DFT results

We ran PBEsol on tetragonal In$_2$Co$_2$Ir$_2$ZrHf in P$\bar{4}$m2, No. 115 ((001) plane strained biaxially by -0.8%) and found that its computed E$_g$ is 0.0 eV. When Zn4S2SeTe in Pm (-1.6% biaxial strain in the (001) plane) is calculated with GW (G0W0@r2SCAN), the computed minimum direct band gap is 1.867 eV. We ran PET-MAD-S 1.6 (machine-learned potential) on monoclinic Nb$_3$TaAs$_2$N$_2$ in Cm, No. 8 and found that its ΔH$_f$ is -0.8 eV per atom. When HfZrSi2C4 in P3m1 (+1.5% biaxial strain in the (0001) plane) is calculated with PBEsol, the energy at which optical absorption first reaches 10 per micrometre is 1.017 eV, the reflectivity at 589 nm is 31.48 %, the real refractive index (589 nm) is 3.399, the k at 589 nm is 0.701, the real refractive index (193 nm) is 2.210 and the k at 193 nm is 2.442. When tetragonal CoMn$_2$Ge in P4/mmm, No. 123 is calculated with HSE06 (remark: doubtful: it relaxed to a cell whose proportions differ from the given one's by over 8%), the K$_0$ is 77 GPa. We ran MACE-MPA-0 (machine-learned potential) on tetragonal ZnPt$_5$Fe$_2$ in I4/mmm, No. 139 and found that its K$_0$ is 209 GPa. When trigonal VZr$_2$S$_4$Se$_2$ in P3m1, No. 156 is calculated with optPBE-vdW, the electronic DOS in a window of about ±0.2 eV centered on the Fermi energy is 0.346 states/eV per atom, the spin polarisation near the Fermi level is -6.97 % and the largest atomic spin magnetic moment is 1.007 μ_B. We ran r2SCAN on LaCuO3 in R-3c (-1% biaxial strain in the (0001) plane) and found that its average volume per atom is 11 Å3/atom. When unstrained LaCuO3 (R-3c) is measured, the volume is 11.54 Å³/atom (diffraction). We ran r2SCAN on orthorhombic CdBa$_2$S$_3$ in Pnma, No. 62 (shear strain of +1.8% between the [100] and [001] directions) and found that its energy relative to the unstrained structure is 0.732 meV/atom and its σ$_{shear}$ is 0.456 GPa. When rhombohedral Al$_5$GaInP$_7$ in R3m, No. 160 ((0001) plane strained biaxially by +1%) is calculated with r2SCAN, the direction-averaged hole mass m$_h$ (harmonic mean) is 0.410 m_0, the energy relative to the unstrained structure is 2.491 meV/atom and the average of the two in-plane principal stresses (tension taken as positive) is 1.855 GPa. We ran SOGGA11 on monoclinic GaIn$_3$TeSe$_2$S in Cm, No. 8 (50% unlike-species pairs, Cm ordering) (remark: doubtful: it includes the strain energy of another functional's geometry) and found that its ΔH$_f$ is -0.4 eV per atom. We ran SevenNet-0 (machine-learned potential) on hexagonal PdCaO$_3$ in P6$_3$/mmc, No. 194 and found that its minimum optical phonon frequency ω$_{min}$ at the Γ point (imaginary modes negative) is -212.4 cm^-1.